{"formula": "Y2IrSi", "sg": "Amm2", "xc": "optB88-vdW", "density of states within about 0.2 eV of the Fermi level [states/eV per atom]": 0.689, "mean Fermi velocity [10⁵ m/s]": 3.051}
{"formula": "hcp aluminum", "sg": "P63/mmc", "xc": "r2SCAN", "volume [Å³ per atom]": 16.0, "experimental value": "Al (Fm-3m): volume = 16.41 Å³/atom (diffraction)"}
{"formula": "Sc8C3Se4O", "sg": "R-3m", "case": "neutral H interstitial, 32-atom cell, from the pure elements", "xc": "PET-OMat-S (machine-learned potential)", "defect formation energy [eV]": 0.29}
{"formula": "In3AlN4", "sg": "Pmn21", "case": "neutral N vacancy (site 3 of 4), 32-atom cell, from the pure elements", "xc": "PET-OMat-S (machine-learned potential)", "defect formation energy [eV]": 0.99}